DFT results

wurtzite AgI by MACE-MPA-0+D3(BJ) (machine-learned potential) → K_0 30 GPa [experiment: bulk modulus = 24 GPa (295 K)]
h-MgO (P6_3/mmc, no. 194), uniaxial strain ε = +1.5% along [0001] by DFT-PBE → cell length a 3.504 angstrom, cell parameter along the c axis 4.294 angstrom, ρ_calc 2.932 g/cm^3, average nearest-neighbor distance ⟨d_NN⟩ 2.023 angstrom, shortest Mg–neighbor distance in the first coordination shell 2.023 angstrom, d_max from Mg to its first coordination shell 2.147 angstrom [experiment: unstrained MgO (phase not stated): density = 3.5995 g/cm³ (single crystal, 73 K)]